First-principles data

We ran r2SCAN+rVV10 on Rb2NbCl6 [I4/mmm] and found that its enthalpy of formation is -2.01 eV atom⁻¹. As measured, Rb2NbCl6 (Fm-3m) has a formation enthalpy of -1619 kJ/mol.
When Na2V2P2O [I4/mmm] is calculated with r2SCAN+rVV10, the enthalpy of formation is -1.17 eV atom⁻¹.
When LaAlN2 [I-42d] is calculated with r2SCAN+rVV10, the enthalpy of formation is -1.49 eV atom⁻¹.
When ThTi2N4 [I-42d] is calculated with DFT (r2SCAN), the enthalpy of formation is -1.64 eV atom⁻¹.
When ThHfTi2O8 [I-4] is calculated with DFT (r2SCAN), the enthalpy of formation is -3.61 eV atom⁻¹.
We ran r2SCAN+rVV10 on spinel CdAl2O4 and found that its enthalpy of formation is -2.75 eV atom⁻¹. Experiment gives CdAl2O4 (Fd-3m) a formation enthalpy of -1917 kJ/mol, or -2.838 eV/atom (298 K, Kubaschewski's thermochemical tables).
We ran r2SCAN0 on phenakite-type Li2BeF4 and found that its enthalpy of formation is -3.42 eV atom⁻¹. As measured, it has a formation enthalpy of -2272.7 kJ/mol (hexagonal, 298 K).
We ran r2SCAN+rVV10 on IrSbAs [P21/c] and found that its enthalpy of formation is -0.52 eV atom⁻¹.